First-principles data

crystal; space group; system; functional; remark; result; measured
PbSiO4; P21; -; DFT (r2SCAN); doubtful; reciprocal of the direction-averaged inverse hole effective mass 6.364 m0; -
PbSnTe2; P4/mmm; uniaxial [001] strain of +2.4%; WC; doubtful: the gap is so narrow that the bands may be crossed or inverted; calculated Eg (direct) 0.087 eV; -
ordered W0.5Mo0.5S2; P-6m2; (0001) in-plane biaxial strain of -3%; PBE+D3(BJ); -; calculated E_gap 0.89 eV; unstrained W0.5Mo0.5S2 (alloy, P63/mmc): band gap = 1.4 eV (photoluminescence at ambient conditions)
Hg3S2Se; P3m1; -; Stillinger-Weber (force field); without LO-TO splitting; highest Γ-point phonon frequency 343 cm⁻¹; -
CoNiSi4; R-3m; uniaxial [1-100] strain of +0.5%; GFN1-xTB (tight binding); -; average volume per atom 14.2 Å^3/atom; -
La3Ti2AlO9; P4/mmm; under biaxial strain of +2% in the (100) plane, other dimensions fixed; PET-MAD-S 1.6 (machine-learned potential); -; "E_strained − E_unstrained 11.69 meV atom⁻¹; mean in-plane stress (negative in compression) 7.641 GPa"; -
strontium titanate (SrTiO3); Imma; (001) in-plane biaxial strain of -2.4%; DFT-PBE; -; electron effective mass m* 0.63 m0; SrTiO3 (Pm-3m): electron mass = 1.5 mₑ (a cyclotron mass, at a low temperature, by quantum oscillations, on electron-doped single crystals)
InAl4BN6; Cm; external pressure of 3 GPa; GLLB-SC; doubtful; reciprocal of the direction-averaged inverse hole effective mass 1.020 m0; -
HfWO5; Pmm2; -; PET-OMat-S (machine-learned potential); without LO-TO splitting; highest Γ-point phonon frequency 941 cm⁻¹; -
Sc2InN3; Immm; external pressure of 6 GPa; HSEsol; -; calculated E_gap 2.18 eV; -
ordered Hf0.5Zr0.5Cl4; P2; [100], [010] shear strain component = +1.5%; PBE+D3(BJ); -; "mean nearest-neighbour distance 2.388 Å; minimum first-shell coordination distance d_min of Zr 2.320 Å; largest Zr–ligand distance in the first coordination shell 2.680 Å"; -
ScAlN2; R-3m; -; DFT-PBEsol; -; average volume per atom 9.7 Å^3/atom; -